DFT-r2SCAN run on Ba2Au (R-3m) finished: mass density = 5.19 g/cc, cohesive energy of the solid = 3.05 eV atom⁻¹, DOS at E_F = 1.00 per eV per atom
r²SCAN+rVV10, under hydrostatic pressure run on KSr2I4Br (I4/mcm) finished: bulk modulus under hydrostatic pressure = 19 GPa
DFT-r2SCAN run on ferrous selenide (FeSe) (Pnma) finished: volume = 17.1 A^3/atom [experiment: FeSe (P4/nmm): volume = 19.68 Å³/atom (293 K, diffraction)]
DFT-HSE06 run on GeNBr (Pca21) finished: magnetic moment = 0.00 μB/atom
DFT-r2SCAN run on MgCuAs (P63mc) finished: calculated minimum direct band gap = 0.21 eV
DFT-r2SCAN run on BaGdSb (I4/mmm) finished: mass density = 6.27 g/cc, E_hull (compound itself excluded from the hull) = 18 meV per atom, cohesive energy of the solid = 3.92 eV atom⁻¹, DOS at E_F = 0.72 per eV per atom
r²SCAN+rVV10 run on ZrTiF6 (Fm-3m) finished: largest site-resolved magnetic moment = 1.27 Bohr magnetons, saturation magnetization = 0.00 T
r²SCAN+rVV10 run on La2ICl2 (C2/m), gap: HSE06, wavelength: 589, thickness: 500 finished: calculated Kane parameter E_p for the transition across the lowest direct bandgap = 0.05 eV
DFT-r2SCAN run on gadolinium diboride (GdB2) (Fd-3m) finished: modulus of rigidity = 95 GPa, modulus of elasticity in tension = 232 GPa
r²SCAN+rVV10 run on AlGeTe (P-3m1) finished: volume = 28.1 A^3/atom
DFT-HSE06 run on Hg2PtI6 (P-1) finished: calculated band gap = 1.12 eV
DFT-r2SCAN run on K2TiS3 (Cmcm) finished: magnetic moment = 0.00 μB/atom
DFT-r2SCAN run on GdPt2Cd7 (Pmmm) (remark: the magnetic order is undecided) finished: largest site-resolved magnetic moment = 7.02 Bohr magnetons, saturation magnetization = 0.00 T, absolute value of the spin polarization at E_F = 0.0 %, energy of the lowest non-ferromagnetic order relative to the ferromagnetic state = -3 meV per magnetic atom
r²SCAN+rVV10 run on Mn3S3·2H2O (C2) finished: magnetic moment = 0.00 μB/atom
DFT-r2SCAN run on CsAuAs (Cmce) finished: mass density = 6.01 g/cc, E_hull (compound itself excluded from the hull) = 68 meV per atom, cohesive energy of the solid = 2.86 eV atom⁻¹
PBEsol, harmonic run on HfOsP (Pnma) finished: minimum PBEsol ω_opt at Γ (< 0 if imaginary) = 101 cm⁻¹, PBEsol wavenumber of the highest mode at q = 0 with no LO-TO correction = 402 cm⁻¹, lowest phonon frequency at cell-doubling q-points (PBEsol, negative if imaginary) = 66 cm⁻¹, PBEsol frequency of the most unstable phonon mode (negative, or 0 if no mode is unstable) = 0 cm⁻¹, PBEsol highest phonon frequency ω_max = 402 cm⁻¹, centroid of the PBEsol phonon density of states = 198 cm⁻¹
DD-RSH-CAM with spin-orbit coupling run on ordered LiSr0.5Ca0.5H3 (P4/mmm) finished: calculated band gap = 2.91 eV
DFT-r2SCAN run on MgSiN2 (P41212) finished: ΔE_f = -1.34 eV atom⁻¹
DFT-r2SCAN run on Mn2Co4GaP (I41/amd) finished: magnetic moment = 1.25 μB/atom
r²SCAN+rVV10 run on stannous sulfide (SnS) (Ama2) finished: Sn s-orbital contribution to the top of the valence band = 41 %
r²SCAN+D4 run on Pt3S2Cl2 (Immm) finished: volume = 20.4 A^3/atom
DFT-HSE06 run on barium zirconium borate (BaZr(BO3)2) (R-3m) finished: ΔE_f = -3.06 eV atom⁻¹
r²SCAN+rVV10 run on MnBe2P2 (P-3m1) finished: volume = 13.8 A^3/atom
DFT-r2SCAN run on Ba2CeTaO6 (C2/m) finished: modulus of rigidity = 46 GPa, modulus of elasticity in tension = 124 GPa
DFT-PBE run on Co2Zn (Fd-3m) finished: magnetic moment = 1.04 μB/atom
DFT-PBE run on LiAg2Ge (Fm-3m) finished: volume = 16.6 A^3/atom [experiment: volume = 15.82 Å³/atom (diffraction)]
DFT-r2SCAN run on Ca3Mg5Si4 (Pm) finished: volume = 21.9 A^3/atom
DFT-r2SCAN run on MnVO3 (P-1) finished: largest site-resolved magnetic moment = 3.91 Bohr magnetons, saturation magnetization = 0.00 T, energy of the lowest non-ferromagnetic order relative to the ferromagnetic state = -12 meV per magnetic atom
DFT-r2SCAN run on MgS3 (P-421m) finished: ΔE_f = -0.63 eV atom⁻¹
DFT-r2SCAN run on BaAg2SnSe4 (P2/c) finished: ΔE_f = -0.71 eV atom⁻¹
DFT-r2SCAN run on Ra2SrMoO6 (C2/m) finished: mass density = 7.44 g/cc, cohesive energy of the solid = 5.56 eV atom⁻¹
r²SCAN+rVV10 run on CdPoO3 (R3c) finished: mass density = 8.39 g/cc, E_hull (compound itself excluded from the hull) = 28 meV per atom, cohesive energy of the solid = 3.67 eV atom⁻¹